Relaxed structures from a DFT study of Cd on C's site in Si2CN4 (Aea2)

They can include metastable forms and reference structures, such as a clean host or a free molecule. Learned potentials proposed many of the starting structures, and made any amorphous part.

A periodic cell (C11CdN48Si24, charge +1, atomic moments summing to 0.6 μB), relaxed in r2SCAN with forces of up to 0.21 eV/Å left:
84
Lattice="10.9346 0 0 5.4673 -6.963 -7.2743 5.4673 6.963 -7.2743" pbc="T T T"
C 16.485 -0.062 -14.311
N 19.08 1.229 -11.981
N 13.816 -1.287 -11.926
C 13.648 -0.096 -11.867
C 19.175 0.042 -11.698
N 13.482 1.092 -11.739
N 19.3 -1.14 -11.527
Si 14.231 4.171 -9.767
Si 7.688 -4.205 -9.713
Si 13.151 -4.11 -9.703
Si 15.93 -2.85 -9.678
Si 11.527 2.808 -9.663
Si 16.905 2.856 -9.657
Si 8.755 4.127 -9.67
Si 10.395 -2.813 -9.649
N 16.361 -1.204 -9.444
C 11 -0.012 -9.364
C 16.395 0.011 -9.448
N 16.432 1.227 -9.413
N 10.786 -1.201 -9.323
N 11.219 1.175 -9.343
N 17.077 -3.956 -8.954
N 14.367 -3.13 -8.953
N 7.529 3.121 -8.952
N 11.625 -3.822 -8.944
N 8.867 -3.204 -8.938
N 13.042 3.261 -8.927
N 10.279 3.759 -8.938
N 15.76 4.006 -8.949
Si 5.973 -4.547 -7.298
Si 11.496 -4.171 -7.272
Si 8.652 -2.919 -7.255
Si 14.272 -2.77 -7.268
Si 7.62 2.786 -7.264
Si 10.409 4.074 -7.262
Si 15.923 4.583 -7.277
N 5.848 -6.351 -7.211
Si 13.263 2.936 -7.247
N 15.881 6.56 -7.127
Cd 13.953 -6.368 -7.034
N 11.538 -5.904 -7.021
N 14.032 -1.101 -6.991
C 8.038 -0.087 -6.991
C 13.877 0.106 -7.005
N 7.774 1.1 -6.995
N 13.738 1.312 -6.969
N 10.627 5.772 -6.999
N 8.285 -1.276 -6.937
N 7.49 -4.014 -6.542
N 13.002 -3.725 -6.519
N 15.716 -3.418 -6.523
N 10.207 -3.32 -6.535
N 11.707 3.22 -6.521
N 6.165 3.453 -6.53
N 8.933 3.63 -6.512
N 14.379 4.104 -6.511
Si 4.998 -2.863 -4.884
Si 10.404 -2.871 -4.881
Si 11.508 2.794 -4.857
Si 5.972 2.871 -4.895
Si 8.755 4.058 -4.852
Si 7.673 -4.267 -4.843
Si 13.163 -4.064 -4.818
N 5.389 -1.204 -4.78
C 5.473 0.007 -4.797
N 5.556 1.218 -4.783
Si 14.22 4.222 -4.78
N 10.752 -1.228 -4.724
C 10.963 -0.04 -4.715
N 11.17 1.149 -4.665
N 6.185 -3.819 -4.072
N 11.642 -3.783 -4.079
N 8.914 -3.278 -4.127
N 3.465 -3.138 -4.085
N 7.51 3.112 -4.106
N 13.012 3.188 -4.109
N 10.271 3.733 -4.085
N 4.8 3.828 -4.064
N 8.263 -1.146 -2.542
C 8.201 0.037 -2.393
N 2.718 1.158 -2.267
C 2.783 -0.041 -2.183
N 2.872 -1.24 -2.052
N 8.156 1.223 -2.06

A periodic cell (C11CdN48Si24, charge -1, atomic moments summing to 0.6 μB), relaxed in r2SCAN with forces of up to 0.32 eV/Å left:
84
Lattice="10.9346 0 0 5.4673 -6.963 -7.2743 5.4673 6.963 -7.2743" pbc="T T T"
C 16.396 -0.053 -14.323
Cd 11.466 0.115 -13.877
N 19.286 -1.298 -12.009
C 19.145 -0.103 -11.947
N 13.824 -1.178 -11.844
N 19.028 1.095 -11.837
C 13.662 0.016 -11.64
N 13.464 1.183 -11.427
Si 10.443 -2.832 -9.756
Si 14.115 3.987 -9.787
Si 13.114 -4.258 -9.737
Si 7.712 -4.102 -9.654
Si 15.844 -2.897 -9.681
N 11.004 -1.234 -9.689
Si 16.916 2.732 -9.711
Si 11.399 2.794 -9.748
Si 8.691 4.15 -9.714
C 10.959 -0.027 -9.614
N 10.916 1.175 -9.511
N 16.092 -1.246 -9.392
C 16.389 -0.078 -9.423
N 16.697 1.087 -9.388
N 11.606 -3.855 -8.977
N 14.348 -3.342 -8.958
N 8.914 -3.048 -8.969
N 12.9 3.079 -8.95
N 7.461 3.217 -8.956
N 15.63 3.633 -9.003
N 10.198 3.771 -8.952
N 17.124 -3.771 -8.911
N 9.188 -0.786 -7.362
Si 11.431 -4.204 -7.297
Si 14.169 -2.967 -7.292
Si 8.88 -2.471 -7.308
Si 13.033 2.657 -7.297
Si 7.637 2.894 -7.278
Si 15.724 4.02 -7.326
Si 10.387 4.111 -7.273
N 15.643 5.715 -7.27
Si 6.274 -3.729 -7.18
C 8.588 0.246 -7.175
N 13.663 -1.369 -7.082
C 13.49 -0.179 -7.106
N 13.29 1.008 -7.076
N 10.961 -5.811 -7.022
N 10.9 5.704 -7.014
N 8.016 1.285 -6.948
N 12.975 -3.963 -6.543
N 10.28 -3.178 -6.55
N 15.678 -3.215 -6.526
N 11.543 3.065 -6.516
N 6.118 3.218 -6.547
N 14.295 3.507 -6.502
N 8.848 3.875 -6.528
N 6.925 -5.104 -6.417
N 7.492 -2.794 -6.426
Si 7.558 -4.21 -5.028
Si 13.121 -4.253 -4.853
Si 10.376 -2.927 -4.852
Si 4.866 -2.823 -4.852
Si 5.995 2.789 -4.89
Si 14.156 4.006 -4.875
Si 11.418 2.726 -4.827
Si 8.716 4.171 -4.829
C 5.389 -0.011 -4.65
N 5.688 1.155 -4.654
N 5.064 -1.167 -4.588
N 10.775 -1.299 -4.505
C 10.911 -0.102 -4.548
N 11.048 1.102 -4.518
N 8.881 -3.345 -4.159
N 11.597 -3.922 -4.121
N 6.116 -3.714 -4.102
N 3.355 -3.225 -4.105
N 12.932 3.114 -4.072
N 7.496 3.163 -4.121
N 4.746 3.697 -4.129
N 10.228 3.732 -4.088
N 8.212 -1.334 -2.379
C 8.1 -0.139 -2.324
N 2.866 -1.17 -2.173
C 2.791 0.037 -2.198
N 7.968 1.063 -2.235
N 2.711 1.241 -2.152

A periodic cell (C11CdN48Si24, charge -2), relaxed in r2SCAN with forces of up to 0.22 eV/Å left:
84
Lattice="10.9346 0 0 5.4673 -6.963 -7.2743 5.4673 6.963 -7.2743" pbc="T T T"
C 16.401 0.005 -14.342
Cd 10.939 0.002 -13.464
N 13.809 -1.174 -11.814
N 18.976 1.178 -11.81
C 13.733 0.034 -11.707
C 19.078 -0.027 -11.695
N 19.204 -1.214 -11.523
N 13.628 1.224 -11.541
Si 7.751 -4.025 -9.775
Si 10.475 -2.817 -9.777
Si 11.403 2.814 -9.777
Si 14.121 4.031 -9.772
Si 13.163 -4.211 -9.74
Si 15.904 -2.837 -9.698
Si 16.903 2.849 -9.698
Si 8.714 4.214 -9.74
N 11.028 -1.209 -9.615
C 10.941 -0.002 -9.629
N 10.854 1.204 -9.615
N 16.174 -1.18 -9.399
C 16.399 0.007 -9.431
N 16.625 1.194 -9.398
N 11.657 -3.818 -8.978
N 17.161 -3.765 -8.953
N 14.391 -3.268 -8.977
N 8.963 -3.064 -8.983
N 12.914 3.06 -8.984
N 7.483 3.274 -8.977
N 10.218 3.815 -8.979
N 15.648 3.779 -8.952
Si 11.467 -4.154 -7.296
Si 14.212 -2.937 -7.3
Si 8.896 -2.548 -7.335
N 9.015 -0.852 -7.339
N 12.851 0.858 -7.32
Si 12.979 2.554 -7.332
Si 7.663 2.943 -7.3
Si 10.407 4.16 -7.3
Si 6.236 -3.927 -7.219
C 13.336 -0.234 -7.18
C 8.535 0.241 -7.186
Si 15.638 3.934 -7.217
N 10.96 -5.752 -7.028
N 13.782 -1.338 -6.996
N 8.092 1.344 -6.991
N 10.906 5.763 -7.049
N 15.717 -3.204 -6.562
N 6.158 3.21 -6.562
N 13.005 -3.92 -6.545
N 7.563 -3.094 -6.494
N 10.332 -3.111 -6.545
N 11.545 3.126 -6.545
N 14.313 3.1 -6.493
N 8.87 3.927 -6.547
N 6.648 -5.32 -6.365
N 15.226 5.326 -6.363
Si 7.54 -4.269 -5.088
Si 14.34 4.277 -5.085
Si 4.909 -2.814 -4.891
Si 6.032 2.816 -4.892
Si 13.117 -4.18 -4.841
Si 10.351 -2.828 -4.841
Si 11.522 2.845 -4.841
Si 8.754 4.187 -4.843
N 5.176 -1.165 -4.657
C 5.472 0.001 -4.684
N 5.766 1.167 -4.652
C 10.934 0.009 -4.569
N 10.721 -1.181 -4.538
N 11.145 1.2 -4.53
N 8.852 -3.263 -4.157
N 13.02 3.279 -4.158
N 11.601 -3.787 -4.107
N 6.137 -3.719 -4.127
N 3.385 -3.16 -4.133
N 7.556 3.162 -4.133
N 4.805 3.72 -4.127
N 10.272 3.807 -4.109
N 8.188 -1.296 -2.266
C 8.119 -0.095 -2.266
C 2.819 0.098 -2.27
N 2.736 1.298 -2.284
N 2.906 -1.111 -2.201
N 8.043 1.114 -2.207

A periodic cell (C11CdN48Si24), relaxed in r2SCAN with forces of up to 0.26 eV/Å left:
84
Lattice="10.9346 0 0 5.4673 -6.963 -7.2743 5.4673 6.963 -7.2743" pbc="T T T"
C 16.456 -0.033 -14.296
N 19.091 1.195 -12.097
N 13.833 -1.287 -11.89
C 13.638 -0.099 -11.857
C 19.162 0.011 -11.778
N 13.447 1.087 -11.749
N 19.259 -1.161 -11.551
Si 14.243 4.15 -9.758
Si 7.696 -4.194 -9.702
Si 13.14 -4.128 -9.694
Si 15.944 -2.873 -9.67
Si 10.393 -2.801 -9.655
Si 11.527 2.826 -9.668
Si 16.909 2.855 -9.655
Si 8.76 4.126 -9.674
N 16.334 -1.213 -9.44
C 10.987 0.004 -9.386
C 16.398 -0.001 -9.45
N 11.19 1.193 -9.37
N 16.462 1.213 -9.42
N 10.783 -1.185 -9.337
N 14.378 -3.171 -8.953
N 7.536 3.127 -8.952
N 15.764 3.982 -8.954
N 17.104 -3.934 -8.944
N 11.625 -3.793 -8.945
N 8.873 -3.184 -8.93
N 13.044 3.243 -8.925
N 10.286 3.776 -8.936
N 5.601 -6.253 -7.428
Si 5.97 -4.623 -7.302
Si 11.477 -4.147 -7.274
Si 14.285 -2.784 -7.271
Si 7.622 2.814 -7.257
Si 10.43 4.093 -7.255
Si 15.93 4.647 -7.267
Si 8.654 -2.897 -7.245
Si 13.269 2.924 -7.243
Cd 14.3 -6.145 -7.089
N 11.338 -5.831 -7.002
N 14.013 -1.122 -7.011
C 8.041 -0.062 -6.989
C 13.86 0.084 -7.023
N 7.795 1.127 -6.987
N 13.718 1.287 -6.986
N 10.707 5.761 -6.985
N 8.269 -1.254 -6.938
N 15.941 6.344 -6.932
N 7.506 -3.998 -6.547
N 13.004 -3.735 -6.532
N 15.732 -3.384 -6.525
N 10.226 -3.244 -6.534
N 11.705 3.192 -6.519
N 6.17 3.438 -6.529
N 8.943 3.656 -6.508
N 14.393 4.043 -6.505
Si 7.675 -4.259 -4.859
Si 4.997 -2.862 -4.89
Si 10.409 -2.872 -4.865
Si 11.519 2.786 -4.852
Si 5.977 2.878 -4.904
Si 13.167 -4.092 -4.836
C 5.454 0.014 -4.776
N 5.553 1.223 -4.773
Si 8.764 4.057 -4.842
Si 14.227 4.204 -4.796
N 5.35 -1.194 -4.74
C 10.971 -0.047 -4.665
N 10.763 -1.236 -4.638
N 11.173 1.141 -4.648
N 6.196 -3.799 -4.074
N 11.652 -3.808 -4.089
N 8.922 -3.295 -4.122
N 3.468 -3.172 -4.085
N 7.521 3.097 -4.1
N 13.023 3.172 -4.106
N 10.281 3.725 -4.082
N 4.805 3.829 -4.062
N 8.242 -1.172 -2.543
C 8.142 -0.001 -2.346
N 2.752 1.171 -2.254
C 2.799 -0.03 -2.194
N 2.882 -1.232 -2.093
N 8.049 1.183 -2.004

A periodic cell (C11CdN48Si24, charge +2), relaxed in r2SCAN with forces of up to 0.16 eV/Å left:
84
Lattice="10.9346 0 0 5.4673 -6.963 -7.2743 5.4673 6.963 -7.2743" pbc="T T T"
C 16.333 0.099 -14.288
C 19.061 0.006 -11.867
N 18.95 1.206 -11.884
N 13.843 -1.194 -11.805
N 19.155 -1.195 -11.793
C 13.687 0 -11.808
N 13.533 1.196 -11.746
Si 7.703 -4.145 -9.692
Si 13.081 -4.081 -9.67
Si 15.877 -2.849 -9.677
Si 10.36 -2.726 -9.672
Si 16.933 2.773 -9.671
Si 11.466 2.872 -9.658
Si 8.726 4.129 -9.692
Si 14.196 4.207 -9.682
N 16.35 -1.24 -9.383
N 10.672 -1.096 -9.42
C 16.399 -0.031 -9.41
C 10.892 0.087 -9.396
N 16.443 1.183 -9.378
N 11.102 1.272 -9.301
N 17.068 -3.941 -8.945
N 11.59 -3.674 -8.921
N 14.356 -3.178 -8.928
N 8.838 -3.114 -8.923
N 7.518 3.149 -8.93
N 12.997 3.262 -8.93
N 10.25 3.883 -8.945
N 15.783 3.922 -8.931
Si 6.009 -4.188 -7.251
Si 11.436 -4.063 -7.257
Si 14.199 -2.787 -7.257
Si 13.146 2.877 -7.26
Si 10.386 4.236 -7.262
Si 8.678 -2.792 -7.239
Si 7.668 2.827 -7.238
Si 15.868 4.215 -7.2
N 11.038 -5.672 -6.972
N 13.987 -1.126 -7.01
C 8.068 -0.011 -6.96
C 13.743 0.059 -7.034
N 13.505 1.245 -7.001
N 10.675 5.872 -7.003
N 8.186 -1.214 -6.902
N 7.935 1.188 -6.946
N 5.249 6.061 -6.747
N 7.517 -3.882 -6.499
N 12.947 -3.7 -6.501
N 15.699 -3.289 -6.501
N 10.218 -3.087 -6.508
N 6.169 3.293 -6.482
N 11.645 3.308 -6.533
N 8.893 3.791 -6.503
N 14.358 3.864 -6.501
N 11.016 1.214 -4.912
Si 11.457 2.882 -4.894
Si 7.671 -4.168 -4.792
Si 13.123 -4.13 -4.842
Si 4.941 -2.822 -4.832
Si 10.389 -2.816 -4.837
C 10.913 0.035 -4.795
Si 5.962 2.852 -4.814
Si 8.719 4.146 -4.824
Si 14.164 4.183 -4.811
N 5.301 -1.181 -4.667
C 5.43 0.021 -4.681
N 5.548 1.223 -4.647
N 10.846 -1.164 -4.49
N 6.156 -3.773 -4.066
N 11.606 -3.772 -4.067
N 3.419 -3.174 -4.087
N 8.879 -3.136 -4.075
N 12.966 3.136 -4.094
N 7.49 3.184 -4.077
N 4.747 3.835 -4.067
N 10.236 3.756 -4.073
Cd 11.199 -0.805 -2.273
N 2.707 -1.203 -2.185
C 2.84 0.018 -2.204
C 8.157 0.065 -2.15
N 2.798 1.215 -2.171
N 8.563 -1.086 -2.143
N 7.848 1.219 -2.096
N 11.027 -0.002 -0.228

A periodic cell (C11CdN48Si24, charge +4), relaxed in r2SCAN with forces of up to 0.15 eV/Å left:
84
Lattice="10.9346 0 0 5.4673 -6.963 -7.2743 5.4673 6.963 -7.2743" pbc="T T T"
C 16.341 0.075 -14.277
N 10.899 -0.016 -13.978
N 19.196 -1.175 -12.011
C 19.113 0.026 -11.951
N 19.051 1.228 -11.858
N 13.835 -1.172 -11.767
C 13.673 0.022 -11.809
N 13.497 1.219 -11.804
Si 16.965 2.612 -9.762
Si 7.712 -4.111 -9.702
Si 13.076 -4.125 -9.689
Si 15.848 -2.918 -9.711
Si 10.382 -2.71 -9.691
Si 11.383 2.905 -9.698
Si 8.657 4.147 -9.697
Si 14.168 4.186 -9.691
N 16.375 -1.355 -9.372
N 10.714 -1.086 -9.416
C 16.463 -0.158 -9.423
C 10.887 0.107 -9.403
N 16.558 1.048 -9.388
N 11.064 1.3 -9.321
N 7.47 3.128 -8.952
N 12.888 3.367 -8.954
N 15.706 3.615 -8.954
N 10.176 3.918 -8.962
N 17.068 -3.954 -8.941
N 11.585 -3.721 -8.95
N 14.35 -3.247 -8.94
N 8.86 -3.104 -8.937
Si 11.438 -4.095 -7.276
Si 6.054 -3.858 -7.262
Si 8.735 -2.763 -7.256
Si 14.153 -2.78 -7.296
Si 7.706 2.785 -7.266
Si 12.994 2.841 -7.321
Si 15.71 3.439 -7.283
Si 10.322 4.245 -7.269
C 13.665 0.047 -7.178
N 13.526 1.251 -7.221
N 13.847 -1.139 -7.093
N 11.051 -5.698 -6.983
C 8.189 0.001 -6.986
N 8.145 1.205 -6.976
N 10.689 5.847 -6.964
N 8.227 -1.202 -6.918
N 5.645 -5.893 -6.812
N 7.532 -3.799 -6.502
N 12.956 -3.736 -6.526
N 15.677 -3.158 -6.513
N 10.243 -3.098 -6.517
N 6.149 3.074 -6.481
N 11.54 3.236 -6.547
N 14.287 3.724 -6.519
N 8.807 3.864 -6.52
Si 13.127 -4.137 -4.868
Si 11.44 2.843 -4.89
Si 7.644 -4.133 -4.797
Si 4.891 -2.762 -4.819
Si 10.388 -2.827 -4.847
N 11.14 1.156 -4.79
Si 5.953 2.822 -4.751
Si 8.695 4.167 -4.826
Si 14.157 4.174 -4.838
C 11.001 -0.021 -4.692
N 5.294 -1.155 -4.587
C 5.397 0.043 -4.557
N 5.485 1.243 -4.459
N 10.909 -1.226 -4.428
N 6.099 -3.767 -4.11
N 11.583 -3.847 -4.112
N 3.357 -3.105 -4.101
N 8.851 -3.101 -4.085
N 7.484 3.18 -4.085
N 12.944 3.181 -4.092
N 10.203 3.71 -4.096
N 4.751 3.878 -4.101
C 2.724 0.029 -2.182
N 7.917 1.138 -2.159
N 2.775 1.216 -2.212
N 2.514 -1.2 -2.082
Cd 11.234 -1.229 -2.134
C 8.368 0.041 -2.127
N 8.928 -1.075 -2.026

A periodic cell (C11CdN48Si24, charge -1, atomic moments summing to 0.7 μB), relaxed in r2SCAN:
84
Lattice="10.9346 0 0 5.4673 -6.963 -7.2743 5.4673 6.963 -7.2743" pbc="T T T"
C 16.431 0.035 -14.342
Cd 21.109 -0.136 -13.864
N 13.843 -1.091 -11.876
C 13.719 0.11 -11.935
N 18.982 1.124 -11.871
N 13.595 1.307 -11.938
C 19.12 -0.073 -11.653
N 19.304 -1.244 -11.444
Si 10.49 -2.797 -9.761
N 10.895 1.233 -9.769
Si 11.455 2.836 -9.776
Si 13.203 -4.152 -9.725
Si 7.755 -4.024 -9.747
Si 15.915 -2.757 -9.704
C 10.929 0.028 -9.668
Si 16.974 2.869 -9.69
Si 14.18 4.093 -9.673
Si 8.772 4.219 -9.733
N 10.959 -1.173 -9.544
N 16.129 -1.11 -9.392
C 16.433 0.055 -9.42
N 16.728 1.223 -9.382
N 11.699 -3.768 -8.963
N 17.19 -3.645 -8.966
N 14.428 -3.221 -8.954
N 8.994 -3.1 -8.963
N 12.975 3.046 -8.973
N 7.536 3.306 -8.96
N 10.281 3.828 -8.972
N 15.693 3.736 -8.919
N 12.596 0.776 -7.412
Si 11.522 -4.129 -7.288
Si 6.132 -3.968 -7.279
Si 14.233 -2.869 -7.284
Si 8.89 -2.669 -7.309
Si 13.001 2.443 -7.319
Si 7.711 2.951 -7.291
Si 10.461 4.18 -7.294
C 13.201 -0.251 -7.21
Si 15.581 3.657 -7.191
N 8.641 -1.017 -7.092
C 8.401 0.163 -7.108
N 8.186 1.345 -7.069
N 11.018 -5.723 -7.038
N 13.771 -1.284 -6.962
N 10.898 5.796 -7.04
N 5.817 -5.481 -6.657
N 15.771 -3.074 -6.55
N 13.062 -3.898 -6.533
N 7.629 -3.533 -6.546
N 10.371 -3.091 -6.523
N 6.204 3.221 -6.529
N 11.628 3.181 -6.533
N 8.919 3.929 -6.542
N 14.85 5.016 -6.477
N 14.411 2.66 -6.432
Si 14.307 4.139 -5.038
Si 7.723 -4.025 -4.902
Si 4.95 -2.756 -4.867
Si 6.089 2.832 -4.857
Si 8.786 4.249 -4.856
Si 13.18 -4.211 -4.836
Si 10.474 -2.759 -4.831
Si 11.515 2.887 -4.841
N 5.18 -1.118 -4.571
C 5.532 0.034 -4.61
C 10.975 0.067 -4.563
N 5.9 1.177 -4.577
N 10.871 -1.138 -4.535
N 11.076 1.269 -4.517
N 11.666 -3.771 -4.098
N 6.227 -3.639 -4.128
N 3.459 -3.204 -4.114
N 8.952 -3.12 -4.093
N 7.596 3.246 -4.11
N 13.027 3.248 -4.139
N 4.832 3.716 -4.115
N 10.304 3.896 -4.115
N 8.262 -1.243 -2.17
N 2.974 -1.099 -2.244
C 8.17 -0.041 -2.224
C 2.802 0.099 -2.24
N 8.084 1.166 -2.205
N 2.621 1.29 -2.169

A periodic cell (C11CdN48Si24), relaxed in r2SCAN with forces of up to 0.17 eV/Å left:
84
Lattice="10.9346 0 0 5.4673 -6.963 -7.2743 5.4673 6.963 -7.2743" pbc="T T T"
C 16.372 0.006 -14.298
N 13.729 -1.181 -11.864
N 19.369 -1.157 -11.871
C 13.642 0.02 -11.888
C 19.128 0.026 -11.868
N 13.576 1.223 -11.824
N 18.881 1.206 -11.807
Si 13.143 -4.126 -9.7
Si 7.65 -4.028 -9.713
Si 10.425 -2.827 -9.715
Si 15.844 -2.675 -9.72
Si 11.442 2.802 -9.691
Si 16.92 2.944 -9.696
Si 8.75 4.225 -9.706
Si 14.138 4.156 -9.689
N 10.815 -1.201 -9.501
N 15.999 -1.008 -9.516
C 10.922 -0.003 -9.473
C 16.288 0.158 -9.473
N 11.022 1.197 -9.382
N 16.552 1.332 -9.372
N 17.142 -3.492 -8.97
N 8.922 -3.166 -8.954
N 11.635 -3.779 -8.944
N 14.366 -3.175 -8.948
N 12.972 3.125 -8.941
N 7.491 3.315 -8.942
N 10.247 3.814 -8.947
N 15.688 3.909 -8.932
Si 5.936 -4.167 -7.334
Si 11.454 -4.139 -7.27
Si 8.708 -2.827 -7.277
Si 14.187 -2.818 -7.266
Si 7.682 2.8 -7.306
Si 13.099 2.798 -7.256
Si 10.377 4.157 -7.266
N 8.191 1.201 -7.184
Si 15.864 4.01 -7.223
C 8.245 -0.004 -7.13
N 6.166 6.4 -7.055
N 11.062 -5.762 -7.03
N 8.316 -1.202 -7.029
N 13.761 -1.201 -7.033
C 13.622 -0.006 -7.011
N 10.748 5.775 -6.96
N 13.477 1.19 -6.922
N 7.485 -3.789 -6.537
N 12.972 -3.797 -6.518
N 10.233 -3.167 -6.529
N 15.698 -3.135 -6.518
N 6.133 2.97 -6.544
N 11.585 3.175 -6.522
N 8.854 3.797 -6.526
N 14.326 3.778 -6.524
N 5.613 5.485 -6.5
Si 7.658 -4.144 -4.865
Si 10.364 -2.77 -4.866
Si 8.698 4.182 -4.859
Si 14.215 4.164 -4.85
Si 13.114 -4.117 -4.832
Si 4.936 -2.836 -4.85
Si 6.008 2.756 -4.831
Si 11.437 2.879 -4.834
N 10.701 -1.115 -4.696
N 5.354 -1.231 -4.562
C 10.87 0.074 -4.63
C 5.513 -0.04 -4.543
N 11.023 1.267 -4.471
N 5.68 1.15 -4.447
N 6.138 -3.826 -4.098
N 11.607 -3.686 -4.095
N 3.414 -3.162 -4.093
N 8.861 -3.14 -4.095
N 7.52 3.17 -4.103
N 12.97 3.229 -4.122
N 4.778 3.734 -4.105
N 10.232 3.883 -4.115
N 8.103 -1.222 -2.171
N 3.042 -1.066 -2.246
C 8.049 -0.017 -2.209
C 2.743 0.1 -2.22
N 8.026 1.191 -2.162
N 2.393 1.261 -2.145
Cd 10.725 0.688 -1.35

A periodic cell (C11CdN48Si24, charge +2), relaxed in r2SCAN with forces of up to 0.21 eV/Å left:
84
Lattice="10.9346 0 0 5.4673 -6.963 -7.2743 5.4673 6.963 -7.2743" pbc="T T T"
C 16.351 0.065 -14.3
N 10.775 0.291 -13.582
N 19.175 -1.186 -11.885
C 19.128 0.017 -11.936
N 13.434 1.189 -11.878
N 19.112 1.224 -11.947
N 13.88 -1.182 -11.766
C 13.664 0.002 -11.844
Si 16.934 2.624 -9.758
Si 13.07 -4.199 -9.711
Si 7.714 -4.117 -9.72
Si 15.839 -2.949 -9.725
Si 10.388 -2.746 -9.706
Si 11.377 2.878 -9.717
Si 14.176 4.096 -9.72
Si 8.658 4.157 -9.724
C 16.544 -0.201 -9.48
C 10.881 0.068 -9.452
N 16.815 0.97 -9.529
N 16.317 -1.38 -9.364
N 10.765 -1.132 -9.422
N 10.997 1.268 -9.419
N 11.579 -3.76 -8.959
N 14.34 -3.293 -8.958
N 7.442 3.196 -8.957
N 12.878 3.275 -8.973
N 15.607 3.432 -8.997
N 10.171 3.875 -8.971
N 17.072 -3.96 -8.948
N 8.857 -3.094 -8.947
Si 11.431 -4.098 -7.277
Si 6.035 -3.879 -7.263
Si 14.142 -2.779 -7.328
Si 8.748 -2.741 -7.264
Si 7.663 2.825 -7.275
Si 13.062 2.857 -7.315
Si 15.826 3.917 -7.347
Si 10.347 4.215 -7.282
N 13.778 -1.153 -7.159
C 13.62 0.043 -7.157
N 13.468 1.238 -7.109
N 11.007 -5.7 -6.961
C 8.201 0.035 -7.013
N 8.134 1.236 -7.023
N 10.75 5.83 -7.032
N 8.264 -1.168 -6.935
N 5.57 -5.616 -6.599
N 7.529 -3.76 -6.524
N 12.96 -3.752 -6.548
N 10.257 -3.075 -6.518
N 15.678 -3.085 -6.54
N 6.125 3.093 -6.513
N 11.562 3.214 -6.55
N 14.318 3.8 -6.549
N 8.822 3.866 -6.533
Si 13.121 -4.152 -4.889
Si 11.451 2.789 -4.894
Si 14.158 4.175 -4.867
Si 7.638 -4.136 -4.832
Si 4.883 -2.754 -4.833
Si 10.406 -2.824 -4.821
Si 5.946 2.831 -4.82
Si 8.7 4.143 -4.835
N 11.166 1.12 -4.716
C 11.004 -0.06 -4.571
C 5.387 0.046 -4.561
N 5.264 -1.153 -4.537
N 5.496 1.242 -4.509
N 10.875 -1.25 -4.324
N 11.585 -3.896 -4.136
N 6.098 -3.761 -4.132
N 8.854 -3.158 -4.124
N 3.358 -3.132 -4.123
N 7.472 3.171 -4.103
N 12.952 3.18 -4.112
N 10.206 3.678 -4.112
N 4.748 3.863 -4.115
C 2.813 0.051 -2.277
N 2.648 -1.167 -2.188
C 8.244 -0.051 -2.188
N 7.866 1.091 -2.205
N 2.835 1.246 -2.249
N 8.692 -1.185 -2.102
Cd 11.404 -1.113 -1.264
